SrSO4 (Pnma): calculated and measured properties

### Density
| source | value | notes |
|---|---|---|
| r2SCAN | 3.62 g/cm³ | calculated |
| expt. | 4 g/cm³ | celestine |
| expt. | 3.96 g/cm³ | 288 to 298 K |
| expt. | 3.97 g/cm³ | celestite, given as specific gravity |
| expt. | 3.9 g/cm³ | celestite, specific gravity of mineral |

### Formation energy
| source | value | notes |
|---|---|---|
| r2SCAN | -2.381 eV/atom | calculated |
| expt. | -1450 kJ/mol, or -2.51 eV per atom | formation enthalpy, at 298 K |
| expt. | -1453.2 kJ/mol, or -2.5102 eV/atom | formation enthalpy, celestite, 298 K |

### Volume
| source | value | notes |
|---|---|---|
| r2SCAN | 14.03 Å³/atom | calculated |
| expt. | 12.83 Å³/atom | diffraction |
| expt. | 12.83 Å³/atom | diffraction |